DFT results

Compound & Symmetry & Theory & Mean atomic volume [Å3/atom] & experimental value \\
\hline
ruthenium diselenide & Pnnm, no. 58 & DFT-PBE & 18.9 & RuSe2 (Pa-3): volume 17.42 Å³/atom (diffraction) \\